Simulation summary

compound & space group & case & theory & remark & work function φ [eV] & measured \\
\hline
Sr$_2$AgO$_4$ & I4/mmm, No. 139 & (001) face, 12.5 Å thick layer & vdW-DF & - & 4.04 & - \\
Re$_3$Ni & - & (0001)-oriented film, ~9 Å thick, outermost Ni replaced by Co & DFT-PBE & - & 5.29 & - \\
TaAsP & P2/m, No. 10 & (001) face, 12.0 Å thick layer & DFT-PBE & - & 3.85 & - \\
VPtSi & - & (110) film, about 8 Å thick (on the ordered crystal's own axes) & DFT-PBEsol & - & 4.64 & - \\
AuIn & - & (110)-oriented film, slab thickness of about 8 Å & DFT-PBE & - & 4.35 & - \\
BiSb$_3$Se$_3$Te$_3$ & - & neutral Se on the Sb site ($\mathrm{Se_{Sb}}$) (next to 3 Se) in a sheet, calculated in a cell of 20 atoms & DFT-PBEsol & doubtful & 5.27 & - \\
Au$_5$CuSn$_6$ & P-3m1, No. 164 & (10-10) face, 7.5 Å thick layer & vdW-DF-C09 & - & 4.23 & - \\
TiPdSi$_2$ & Pmn2$_1$, No. 31 & (100) face, 7.8 Å thick layer & PW91 & - & 4.49 & - \\
CaCo2As2 & - & (101) film, about 11 Å thick (on the ordered crystal's own axes), with Sb for the outermost As & DFT-r2SCAN & doubtful & 4.48 & - \\
rocksalt ScSe & - & (001) face, 21.6 Å thick layer & DFT-r2SCAN & - & 3.03 & - \\
Cr2 S1 Se1 Te4 V1 & - & neutral antisite Te on the Cr sublattice (6-fold site) in a sheet, supercell size: 27 atoms & DFT-PBEsol & not the ground state; doubtful & 4.80 & - \\
HfN & P6$_3$/mmc, No. 194 & (10-10) face, 5.4 Å thick layer & DFT-r2SCAN & - & 4.01 & HfN (Fm-3m): work function 3.7 eV \\
RuRh$_5$ & C2/m, No. 12 & (100) face, 22.7 Å thick layer & DFT-PBEsol & - & 5.08 & - \\
B2 WMo & - & (110) face, 17.9 Å thick layer & DFT-PBE & - & 4.68 & - \\
ZrTe$_2$ & P-3m1, No. 164 & isolated sheet, 2 monolayers & PBE+D3(BJ) & - & 4.88 & - \\
Hf$_2$Nb$_3$ & Fmmm, No. 69 & (010) face, 4.9 Å thick layer & DFT-PBEsol & - & 4.02 & - \\
RuIrGe$_2$ & Pmn2$_1$, No. 31 & (010) face, 11.8 Å thick layer & DFT-PBE & - & 4.77 & - \\
CuGaAl & - & (110)-oriented film, ~8 Å thick, outermost Al replaced by Zn & DFT-PBEsol & - & 4.37 & - \\
RhPt & R-3m, No. 166 & (10-10) face, 4.7 Å thick layer & DFT-r2SCAN & - & 5.34 & - \\
Ti$_2$NbN$_3$ & Immm, No. 71 & (010) face, 4.3 Å thick layer & DFT (LDA) & - & 3.24 & - \\
CoPt & R-3m, No. 166 & (11-20) face, 8.0 Å thick layer & DFT-PBEsol & - & 4.79 & - \\
LaFeSi & P4/nmm, No. 129 & (100) face, 8.1 Å thick layer & DFT-PBEsol & doubtful & 3.27 & LaFeSi (P4/nmm): work function 3.2 eV (powder) \\
MnP-type NiSi & - & (001) face, 13.8 Å thick layer & DFT-PBEsol & - & 4.48 & NiSi (Pnma): work function 4.84 eV (approximate value) \\
GeSb & Fm-3m, No. 225 & (001) face, 8.6 Å thick layer & DFT-PBEsol & - & 4.42 & - \\
TaNbCP & P-6m2, No. 187 & (11-20) face, 8.1 Å thick layer & DFT-PBE & - & 4.41 & - \\
WC-type NbN & - & (11-20) face, 7.3 Å thick layer & DFT-PBEsol & - & 4.14 & NbN (phase not stated): work function 3.92 eV \\
ScTaFe & Fmmm, No. 69 & (110) face, 4.5 Å thick layer & DFT-PBEsol & doubtful & 3.75 & - \\
C16 Zr$_2$Ni & - & (101) face, 10.0 Å thick layer & DFT (LDA) & - & 3.81 & - \\
CuZnSe$_2$ & R3m, No. 160 & (11-20) face, 7.9 Å thick layer & DFT-PBE & - & 5.56 & - \\
graphite (C) & P6$_3$/mmc, No. 194 & isolated sheet, 4 monolayers & vdW-DF-cx & - & 4.40 & C (graphene, P63/mmc): work function 4.5 eV (monolayer, UPS) \\
La3Pb7 & Cmmm & (100) surface, 7.1 Å film & DFT-PBEsol & - & 3.71 & - \\
Pt$_2$GeSi & Pmma, No. 51 & (100) face, 4.9 Å thick layer & optB88-vdW & - & 5.15 & - \\